Calculations on Fe substituting for In in zinc-blende InP (F-43m) (1 in 16) with MACE-MPA-0 (machine-learned potential) yield an energy of substitution of 1.14 eV.
Calculations on the neutral Sc_Pt defect (next to 12 Pt) in Pt7Sc (Fm-3m) (32 atoms per supercell) with MVS yield a DOS near E_F (about ±0.4 eV) of 0.836 states/eV per atom.
With r²SCAN+D3(BJ), we obtain for ClSV (C2/m) a volume per atom of 18.2 A^3/atom.
Calculations on CCo4Fe2Ge2 (I4/mmm) with PBEsol yield a cell parameter a of 5.037 Å, a c of 7.254 Å, a ρ_calc of 9.109 g/cm³, a mean nearest-neighbour (NN) spacing of 1.991 Å and a smallest interatomic separation of 1.839 Å.
With HSE06, we obtain for AsSnTe3 (R3m) a DOS near E_F (about ±0.2 eV) of 0.395 states/eV per atom.
Calculations on zinc blende OZn with LDA yield a computed maximum gap around the Fermi energy of 0.766 eV and a computed energy of the lowest unoccupied state relative to the highest occupied state of 0.766 eV. When it is measured, the band gap is 3.27 eV (zinc blende).
With PBEsol+DMFT, we obtain for CoAl11 (P-3m1) a largest local d moment surviving at long times in the paramagnet of 0.341 Bohr magnetons and a maximum short-time (τ = 0) d-shell moment of 1.378 Bohr magnetons.
Calculations on Ag2AlHgSc4 (C2/m) with r2SCAN yield a computed electronic band gap of 0.00 eV.
Calculations on a (101)-oriented surface of Ag4Au (I4/mmm) (8.5-Å-thick slab) with HSE06 yield a computed electronic band gap of 0.00 eV.
With r²SCAN+rVV10, we obtain for the neutral V_N defect in Ag3C6K2N6Na (P-31m) (36-atom supercell, referenced to the pure elements) a defect formation enthalpy ΔH_f of 5.57 eV.
Calculations on tetragonal NbO4Y with evGW@r²SCAN yield a computed maximum gap around the Fermi energy of 6.535 eV and a computed energy of the lowest unoccupied state relative to the highest occupied state of 6.535 eV. In the lab, NbO4Y (monoclinic fergusonite, C2/c) shows a band gap of 4.55 eV (powder, UV-vis diffuse reflectance).
Calculations on CoGaRhZn (F-43m) with r²SCAN+rVV10 yield a DOS near E_F (about ±0.4 eV) of 0.470 states/eV per atom.
With PBEsol, we obtain for the Se_S defect (next to 2 Ag and 2 As) in Ag2AsS3 (Cm) (site fraction 1/15) an energy of substitution of 0.07 eV.
With PBEsol, we obtain for Mg5Se6Sr (C2/m) (remark: doubtful) a CBM effective mass of 0.15 m_e.
With HSE06, we obtain for the (11-20) surface of RbLi2InCl6 (R-3) (12.7 Å film) a mean nearest-neighbour (NN) spacing of 2.505 Å, a film thickness t from the outermost nuclear positions of 12.59 Å and a smallest interatomic separation of 2.272 Å.
With r2SCAN, we obtain for the neutral Ir_i defect in Cu3Ga4IrSr2 (P-4m2) (30 atoms per supercell) a DOS near E_F (about ±0.4 eV) of 0.428 states/eV per atom.
With r²SCAN+D3(BJ), we obtain for Na2LiPSe4 (I-4) (remark: doubtful: it includes the strain energy of another functional's geometry) a ΔE_f of -0.90 eV atom⁻¹.
Calculations on CuNiTa (P-6m2) with rMS-RPBEl (remark: doubtful: it includes the strain energy of another functional's geometry) yield a ΔE_f of -0.11 eV atom⁻¹.
Calculations on the neutral Ca_i defect in Au4CaGa3Sr2 (P-4m2) (30-atom supercell, referenced to the pure elements) with SevenNet-l3i5 (machine-learned potential) yield a defect formation enthalpy ΔH_f of 0.54 eV.
With r2SCAN, we obtain for the neutral V_Cu defect (site 1 of 2) in Cu4ScY5 (P4/mmm) (40 atoms per supercell) a mean outward displacement of first-shell atoms from the defect site of -0.011 Å and a largest displacement of a host atom of 0.113 Å.
With AM05, we obtain for Cs2HKO8Se2 (C2/m) (remark: doubtful) a direction-averaged hole mass m_h (harmonic mean) of 5.840 m_e.
With SevenNet-l3i5 (machine-learned potential), we obtain for O8TaTiZr2 (C222) a θ_D from the mean sound velocity of 362.0 K.
Calculations on a (010)-oriented surface of AgNi3SbSn2 (Cm) (8.2-Å-thick slab) with PBEsol yield an electron work function of 4.59 eV.
Calculations on ordered ZrS0.5Se1.5 (P-1) with LDA (remark: doubtful: it includes the strain energy of another functional's geometry) yield a ΔE_f of -1.50 eV atom⁻¹.
Calculations on P2SrZn2 (P-3m1) with MACE-MPA-0 (machine-learned potential) yield a volume per atom of 21.0 A^3/atom.
Calculations on the Ge_Ti defect in spinel S2Ti (site fraction 1/16) with rVV10 (remark: doubtful: it includes the strain energy of another functional's geometry) yield an energy of substitution of 3.87 eV.
Calculations on CuMnSe3Sr (P21/m) with PBEsol yield a DOS near E_F (about ±0.4 eV) of 0.395 states/eV per atom, a spin polarization near the Fermi level of 76.61 % and a highest spin moment of any atom of 3.695 Bohr magnetons.
Calculations on Ag2Ba3Mg (P4/mmm) with rev-vdW-DF2 yield a DOS near E_F (about ±0.4 eV) of 0.912 states/eV per atom.
With r2SCAN, we obtain for the As_Co defect in Co2HfSi2 (I4/mmm) (site fraction 1/10) a DOS near E_F (about ±0.4 eV) of 0.516 states/eV per atom.
With r²SCAN-L, we obtain for Ru (+1.6% biaxial strain in the (0001) plane) a DOS near E_F (about ±0.4 eV) of 0.846 states/eV per atom.
With r2SCAN, we obtain for a (110)-oriented surface of AgCa5Pd4 (P4/mmm) (9.9-Å-thick slab) a mean nearest-neighbour (NN) spacing of 2.913 Å, a film thickness t from the outermost nuclear positions of 7.797 Å and a smallest interatomic separation of 2.837 Å.
Calculations on a (110)-oriented surface of MgO4S (I41/amd) (7.0-Å-thick slab) with r2SCAN yield an E_vac − E_CBM of 2.35 eV.